cubic CsPbBr3 (Pm-3m), +2.4% uniaxial strain along [110], other dimensions held by DFT (PBE) -> direction-averaged hole mass m_h (harmonic mean) 0.195 m₀, strain energy 2.160 meV atom⁻¹, uniaxial stress σ (positive in tension) 0.651 GPa [observed: unstrained CsPbBr3 (Pnma): hole mass 0.26 m_e (angle-resolved photoelectron spectroscopy)]
In4As3P (P-43m), +0.75% uniaxial strain along [001] by AM05 -> V/N 28.1 Å³/atom
Fe2Rh3In (P-3m1), +1% biaxial strain in the (11-20) plane by DFT (PBEsol) -> V/N 14.3 Å³/atom
VWC2 (P-6m2) by DFT (r2SCAN) -> density of states at the Fermi level 0.506 states/eV per atom, average electron speed at the Fermi level 4.935 10⁵ m/s
Rb2S (Fm-3m), on the lattice of K2S by rSCAN -> calculated E_g (direct) 3.099 eV
Fe6CoNi (P4/mmm) by PET-OMat-S (machine-learned potential) -> ΔE_f -0.01 eV/atom
RbSn2AsBr2 (P-6m2) by DFT (PBE) -> lowest zone-center optical phonon frequency (negative if imaginary) 36.93 cm-1
w-BN (P63mc), +2.4% uniaxial strain along [1-100], other dimensions held by DFT (PBE) (remark: without LO-TO splitting) -> highest-frequency Γ mode without LO–TO splitting 1095 cm-1 [observed: unstrained BN (hexagonal, AA' stacking, P63/mmc): highest zone-centre phonon 1367 cm⁻¹ (infrared spectroscopy)]
MnFe6Ni (P4/mmm) by MACE-MPA-0 (machine-learned potential) -> lowest zone-center optical phonon frequency (negative if imaginary) 121.1 cm-1
Sn2GeSiO8 (I-4) by DFT (PBEsol) -> calculated bandgap energy 1.59 eV
MgMnSeTe (Pmm2) by PET-OMat-S (machine-learned potential) (remark: not the ground state) -> lowest zone-center optical phonon frequency (negative if imaginary) 56.80 cm-1
HfSSe (C2/m) by GW (G0W0@PBE) -> calculated E_g (direct) 1.138 eV